With PET-MAD-S 1.6 (machine-learned potential), we obtain for WMo6 (Fmmm) a bulk modulus of 182 GPa. Calculations on Sr2VSO6 (#2) with PBE+U yield a calculated gap between filled and empty bands at the mesh's k-points, which can be wider than the band gap (0 if under 0.1 eV) of 0.90 eV. With DFT (PBEsol), we obtain for Fe4N (#221) (+1% uniaxial strain parallel to [001]) (remark: doubtful) a mean distance to the nearest neighbour of 2.003 Å, a shortest distance from Fe to its first shell of neighbours of 1.845 Å and a longest distance from Fe to its first shell of neighbours of 2.626 Å. With DFT (PBE), we obtain for GeSiN2O (#8) (-1.5% (001) biaxial strain) a lattice constant a of 5.602 Å, a lattice constant b of 9.061 Å, a lattice constant c of 5.065 Å, a density of 3.739 g/cm³, a mean distance to the nearest neighbour of 1.724 Å and a shortest distance from Si to its first shell of neighbours of 1.647 Å. Calculations on PbCd2S3 (#9) with DFT (PBEsol) yield a volume of 27.2 Å³/atom. Calculations on VNbAs2Cl2 (#10) (+3% (010) biaxial strain) with DFT (PBEsol) (remark: doubtful: the average over energy may be far from the value at the Fermi level itself, and can even change the other way) yield a density of states within about 0.4 eV of the Fermi level of 0.448 states/eV per atom. Calculations on AuScSe2 (P3m1) with DFT (PBEsol) yield a density of 6.758 g/cm³, a mean distance to the nearest neighbour of 2.587 Å, a lattice constant a of 4.271 Å, a lattice constant c of 6.218 Å and a mean distance from the Sc site to its 4 nearest neighbours of 2.622 Å. Calculations on Li2FeCr3O8 (#9) with DFT (r2SCAN) yield a net moment of 0.14 μB/atom. Calculations on CaZn2Ge2 (#129) with DFT (r2SCAN) (remark: doubtful: it includes the strain energy of another functional's geometry) yield an energy of formation of -0.37 eV/atom. With DFT (PBE), we obtain for IrIn6Si2O8 (Fm-3m) (-3.6% biaxial strain in the (001) plane, other dimensions held) a mean distance to the nearest neighbour of 1.951 Å, a shortest distance from In to its first shell of neighbours of 2.323 Å and a longest distance from In to its first shell of neighbours of 2.504 Å. Calculations on Ru7Rh3 (#156) with DFT (PBE) yield a density of states within about 0.2 eV of the Fermi level of 0.970 states/eV per atom. With DFT (PBE), we obtain for Pb2OFCl (Cmme) (+0.8% biaxial strain in the (001) plane) an energy relative to the unstrained cell of 0.460 meV/atom and a mean in-plane stress, positive in tension of 0.525 GPa. Measurements on Cu3Sn (ε) find a formation enthalpy of -31 kJ/mol (298 K). Calculations on γ-Cu3Sn (#225) with DFT (PBEsol) yield an energy of formation of 0.05 eV/atom. With DFT (PBE), we obtain for Ta2SiGe (#25) an energy of formation of -0.20 eV/atom. Calculations on CdSiN2 (#160) with DFT (PBE) yield a volume of 12.5 Å³/atom. Calculations on a sheet of PbSnO2 (+1% uniaxial strain in its plane, at right angles to a shortest lattice vector) with MS2 yield a mean electron mass of 0.49 m_e. With DFT (PBEsol), we obtain for InGa5N6 (P31m) (+2% biaxial strain in the (10-10) plane) a mean electron mass of 0.12 m_e. Calculations on GaCN2 (#194) with DFT (PBEsol) yield a lattice constant a of 3.220 Å, a lattice constant c of 9.591 Å, a density of 4.233 g/cm³ and a mean distance to the nearest neighbour of 1.484 Å. Calculations on YSc2BN4 (Cm) (at 6 GPa) with DFT (PBEsol) yield a mean electron mass of 0.73 m_e. Calculations on SrZrO3 (P4mm) with CHGNet 0.3.0 (machine-learned potential) (remark: without LO-TO splitting) yield a top optical phonon of 550 cm-1. With revPBE, we obtain for NaYBi6 (#123) ((001) biaxial strain, ε_∥ = -3%, ε_⊥ = 0) (remark: doubtful: it relaxed to a cell whose proportions differ from the given one's by over 8%) a density of states within about 0.2 eV of the Fermi level of 0.472 states/eV per atom, an energy relative to the unstrained cell of 17.59 meV/atom and a mean in-plane stress, positive in tension of -3.123 GPa. Calculations on A-La2O3 (+6.75% shear deformation between [1-100] and [11-20]) with WC yield an energy relative to the unstrained cell of 10.75 meV/atom and a shear stress of 3.152 GPa. Calculations on Ta2SbVO10 (#6) (P = 20 GPa) with SevenNet-0+D3(BJ) (machine-learned potential) yield a volume of 10.9 Å³/atom. Calculations on thortveitite-type In2Ge2O7 (#12) (+5.4% shear deformation between [100] and [010]) with MACE-MPA-0 (machine-learned potential) yield an energy relative to the unstrained cell of 5.572 meV/atom and a shear stress of 2.416 GPa. When WSi2 (I4/mmm) is measured, the highest zone-centre phonon is 450 cm⁻¹ (film, Raman scattering). Calculations on hexagonal WSi2 (+0.8% (0001) biaxial strain) with SevenNet-l3i5 (machine-learned potential) (remark: without LO-TO splitting) yield a top optical phonon of 356 cm-1. Calculations on MgCdZn4S6 (#160) (+0.5% (11-20) biaxial strain) with DFT-LDA yield a lattice constant c of 57.12 Å, a density of 4.060 g/cm³, a mean distance to the nearest neighbour of 2.325 Å, a shortest distance from S to its first shell of neighbours of 2.294 Å, a longest distance from S to its first shell of neighbours of 2.490 Å and a strain normal to the (11-20) plane of -0.467 %. Experiment gives In2O3 (corundum type, R-3c) at ambient pressure a = 5.49, c = 14.52 Å. Calculations on In2O3 (#167) (P = 15 GPa) with DFT (PBEsol) (remark: doubtful) yield a lattice constant c of 13.90 Å. Calculations on TiHfSi2 (#47) with PET-OMat-S (machine-learned potential) yield a volume of 16.2 Å³/atom. As measured, unstrained WN (P-6m2) has a volume of 10.23 Å³/atom (diffraction). Calculations on hexagonal WN (#187) (-1.6% (0001) biaxial strain) with DFT (PBEsol) yield a volume of 9.9 Å³/atom. With PBEsol+D3, we obtain for SnSi4C5 (I-4m2) (+3.6% shear strain between [100] and [001]) a calculated smallest direct gap of 1.079 eV. Calculations on NbP (P-6m2) with DFT (PBEsol) yield a transverse speed of sound in a polycrystal of 4.246 km/s and an elastic Debye temperature of 562.2 K. Calculations on Zn5S3Se2 (#160) (+3% shear deformation between [0001] and [1-100]) with DFT (PBEsol) yield a mean electron mass of 0.14 m_e.